| Formula | Space group | Case | Theory | Remark | Result | measured |
|---|---|---|---|---|---|---|
| Nb2Mo3 | R-3m | neutral B interstitial defect, Nb-rich case, periodic cell with 35 atoms | r²SCAN | - | E_form 1.18 eV | - |
| (100) BaMnRuP2 surface | I-4m2 | 7.8 Å slab | PBEsol | - | mean nearest-neighbour distance 2.457 Å; geometric slab thickness excluding atomic radii 6.251 Å; shortest interatomic distance 2.233 Å | - |
| RuCu5 | Pm | - | PET-OMat-S (machine-learned potential) | - | V/N 12.3 A^3/atom | - |
| InSnSe3 | P-31m | nanosheet, 2 ML | rVV10 | - | valence band maximum below the vacuum level 5.72 eV | - |
| (010) ScZr4In surface | Cmmm | 14.1 Å slab | PBEsol | - | surface energy σ 2.00 J m⁻² | - |
| CaLa2Cu3 | P4/mmm | Ce replacing La, 1/8 substitution | PBEsol | - | substitution energy 0.20 eV | - |
| (101) Y2Sc4Sn3O2 surface | I4/mmm | 4.3 Å slab | r2SCAN+D3(BJ) | - | workfunction 2.90 eV | - |
| (11-20) SrMg2As2 surface | P-3m1 | 8.8 Å slab | MACE-MPA-0 (machine-learned potential) | - | surface energy σ 0.74 J m⁻² | - |
| MnNiSTe | R3m | sheet, 2 layers | r2SCAN+rVV10 | doubtful | magnetization M 0.87 Bohr magnetons per atom | - |
| (100) RbLi2F3 surface | I4/mmm | 7.7 Å slab | PBEsol | - | valence band maximum below the vacuum level 6.88 eV | - |
| breyite (calcium metasilicate) | - | In replacing Ca (site 3 of 3), 1/6 substitution | r2SCAN+D3(BJ)-ATM | - | net spin magnetisation per cell 1 Bohr magnetons; maximum atom-resolved spin moment 0.236 Bohr magnetons | - |
| La2Cu3PtGe4 | P-4m2 | neutral vacancy on the La sublattice, supercell of 30 atoms | HSE06 | - | density of states N(E) averaged over approximately EF ± 0.4 eV 0.384 states/eV per atom | - |
| GaAlBi2 | I-42d | (110) surface, 4.5 Å film | HSE12 | - | calculated band gap Eg 1.54 eV | - |
| TaMo2C | P63/mmc | (11-20) surface, 7.5 Å film | optB88-vdW | - | calculated band gap Eg 0.00 eV | - |
| Pt2PdGe | Fmmm | Fe replacing Pt (13-fold site), 1/16 substitution | PET-OMat-S (machine-learned potential) | - | substitution energy 0.51 eV | - |
| (101) Rb2NiBr4Cl2 surface | I4/mmm | 17.3 Å slab | SG4 | - | electron affinity 5.61 eV | - |
| CsBaIrH6 | F-43m | - | vdW-DF | - | calculated direct band gap 2.960 eV | - |
| (111) MoZn3 surface | Pm-3m | 6.6 Å slab | HSE06 | doubtful: it includes the strain energy of another functional's geometry | surface energy σ 2.12 J m⁻² | - |
| 6R-tantalum disulfide | R3m | Te replacing Ta (site 2 of 2), 1/8 substitution | r2SCAN+rVV10 | - | density of states N(E) averaged over approximately EF ± 0.4 eV 0.408 states/eV per atom | - |
| PtCoO2 | R-3m | - | LDA | - | density of states N(E) averaged over approximately EF ± 0.4 eV 0.283 states/eV per atom | - |
| Sr2Ag2Ge | - | (010)-oriented film, ~12 Å thick, indexed on the ordered crystal's axes, outermost Ag replaced by Zn | r²SCAN | - | calculated band gap Eg 0.00 eV | - |
| (101) Mg2Sc2Ir4B surface | I4/mmm | 18.7 Å slab | PBEsol | - | density of states N(E) averaged over approximately EF ± 0.2 eV 0.259 states/eV per atom | - |
| (100) YPd2Si2 surface | I4/mmm | 12.3 Å slab | r²SCAN | - | calculated band gap Eg 0.00 eV | bulk YPd2Si2 (I4/mmm): band gap 0 eV (a metal, no gap) |
| Y2Pd4Sn | R-3m | - | r²SCAN | - | V/N 20.1 A^3/atom | - |